Crystal  Space group  System  measured  Method  Remark  Result
(001) Dy4Ni3Ge surface  Pmm2, orthorhombic  -  -  RPBE  -  hydrogen adsorption energy calculated with the RPBE functional -0.49 eV
SrLa3ReSi5O18  P1, triclinic  -  -  r²SCAN  -  V/N 15.2 Å^3/atom
SrLaPt  Pmmn, orthorhombic  -  -  r²SCAN+rVV10  -  E_form of the lowest-energy stoichiometric antisite pair 0.64 eV
KYTe2  R-3m  -  -  r²SCAN+rVV10  -  V/N 35.0 Å^3/atom
IrHgIn3  Pm-3m, cubic  -  -  r²SCAN  -  modulus of rigidity 29 GPa; modulus of elasticity in tension 75 GPa
LaRuSb2  P4/nmm, tetragonal  -  -  r²SCAN+rVV10  -  bulk modulus B0 84 GPa
ordered Ba0.25Sr5.75SnO8  Cmmm, orthorhombic  -  -  r²SCANh  -  V/N 17.4 Å^3/atom
Ag2CdSiTe4  I-4, tetragonal  -  -  r²SCAN, harmonic  -  r2SCAN wavenumber of the lowest Γ-point optical phonon (negative when imaginary) 24 1/cm; maximum Γ-point phonon frequency ω_max (r²SCAN, no non-analytic term correction) 330 1/cm; r2SCAN frequency of the softest cell-doubling mode (imaginary shown as negative) 24 1/cm; largest imaginary phonon frequency (r2SCAN, given as negative, 0 if none) 0 1/cm; highest phonon frequency calculated with r2SCAN 348 1/cm; phonon DOS centroid (r2SCAN) 122 1/cm
Mg4AuTi5O16  P1, triclinic  -  -  r²SCAN  -  modulus of rigidity 59 GPa; modulus of elasticity in tension 154 GPa
M-yttrium tantalate  C2/c, monoclinic  -  YTaO4 (phase not stated): density = 7.5 g/cm³ (Nb-activated phosphor)  r²SCAN  -  mass per unit volume 7.54 g cm⁻³; formation energy with respect to competing phases -62 meV atom⁻¹; cohesive energy Ec 7.47 eV/atom
VBe4  I4/mmm, tetragonal  -  -  RPA on RPBE's orbitals, for r²SCAN's lowest face  -  E_surf (RPA) 1.86 J m-2
pyrochlore Lu2V2O7  Fd-3m, cubic  -  -  r²SCAN  -  V/N 11.0 Å^3/atom
Ca3Ag2Al7  R-3m  -  volume = 20.31 Å³/atom (diffraction)  r²SCAN  -  V/N 20.2 Å^3/atom
Y4HfN5  I4/m  interstitial Br  -  r²SCAN  -  change in total magnetic moment of the cell on adding one Br atom 0.00 Bohr magnetons
(011) Ag2GeTeSe2 surface  Imm2, orthorhombic  -  -  r²SCAN+rVV10  perhaps lowered by a distortion  surface energy γ 0.37 J m-2
Ba24TiSn7O40  I-4m2  -  -  HSE  -  magnetic moment 0.00 μB per atom
Sc15IrC8  P3m1, trigonal  -  -  r²SCAN  the magnetic order is undecided  largest local moment 0.11 Bohr magnetons; saturation magnetization 0.01 T; absolute spin polarisation at the Fermi level 50 %
W2BeB  Amm2  -  -  r²SCAN  −0.92 eV on another face  H2O adsorption energy (r2SCAN) -0.67 eV
Tb3WO6(BO3)  P63, hexagonal  -  -  HSE  4f levels left out  theoretical VBM–CBM gap 4.88 eV
Ba3Zr2O7  I4/mmm, tetragonal  -  -  HSE  -  theoretical smallest direct band-gap energy Eg,dir 4.85 eV; theoretical Eg^SOC 4.68 eV
(001) La4Bi2O surface  I4/mmm, tetragonal  -  -  r²SCAN+rVV10  -  E_vac − EF 2.19 eV
antiperovskite MgCo3C  Pm-3m  (111) surface  -  r²SCAN  -  surface energy γ 2.18 J m-2
Ta5Ni  C2/m, monoclinic  -  -  r²SCAN  -  V/N 16.9 Å^3/atom
(112) BaAuSn3 surface  I4mm, tetragonal  -  -  r²SCAN  -  oxygen adsorption energy calculated with the r²SCAN functional -0.007 eV; OOH adsorption energy (r2SCAN) 2.86 eV; r²SCAN adsorption energy difference ΔE_O − ΔE_OOH -2.87 eV